Computed values

fluorite CdF2 by r²SCAN → V/N 13.0 Å³ per atom [measured: volume 13.03 Å³/atom (diffraction)]
WOSe (#187) by rev-vdW-DF2 → minimum optical phonon frequency ω_min at the Γ point (imaginary modes negative) 16.56 1/cm
CuPt-ordered GaP0.5As0.5 by PBEsol+D3(BJ) (remark: without LO-TO splitting) → highest optical phonon frequency at Γ 366 1/cm
Pb3Se2Te (C2/m), Immm order by GFN1-xTB (tight binding) → V/N 27.3 Å³ per atom
Cu3Sn (P63/mmc), +1.5% uniaxial strain along [1-100] by r²SCAN → minimum optical phonon frequency ω_min at the Γ point (imaginary modes negative) 84.39 1/cm
rutile RuO2 by LDA → V/N 10.1 Å³ per atom [measured: volume 10.45 Å³/atom (diffraction)]
wurtzite CuH, +1% (10-10) biaxial strain by PBEsol → E_strained − E_unstrained 0.572 meV/atom, average in-plane stress (σxx + σyy)/2 (tensile > 0) 1.440 GPa
B2 AlRu (Pm-3m), on the lattice of TiRu by PBE → second-order elastic constant C44 95.40 GPa, Poisson's ratio (Voigt–Reuss–Hill average) 0.255, aggregate compressional wave velocity VP 5.916 km s⁻¹, S-wave velocity of the polycrystalline material 3.391 km s⁻¹, ΘD (elastic) 458.6 K [measured: unstrained AlRu (Pm-3m): Poisson's ratio 0.28 (polycrystal, experimental column of Table 8)]
PbSi3C (C2/m), on the lattice of SnSi3C by PBE (remark: doubtful) → average DOS within approximately ±0.2 eV of the Fermi level 0.362 states/eV per atom
SnReS3Se (#156) by HSEsol → maximum site-projected spin moment 2.025 μ_B
ordered Hf0.5Zr0.5O2 (#65), pressure: 4 GPa by PBE → computed band gap Eg 3.77 eV
Lu2TaNbO8 (#3), +2.4% (010) biaxial strain by PBE → V/N 12.4 Å³ per atom
TiVSi4 (#38) by PBE → average DOS within approximately ±0.2 eV of the Fermi level 0.502 states/eV per atom
RuNi2Sn (Fm-3m) by PBE → formation enthalpy 0.09 eV per atom
In2AlPAs2 (#119) by PBE → second-order elastic constant C13 43.80 GPa, second-order elastic constant C33 85.86 GPa, second-order elastic constant C44 41.27 GPa, Poisson's ratio (Voigt–Reuss–Hill average) 0.269, empirical Vickers hardness estimate 4.791 GPa, aggregate compressional wave velocity VP 4.676 km s⁻¹
CoNiAu2Sn4 (#10), +1% (100) biaxial strain by PBEsol → V/N 19.3 Å³ per atom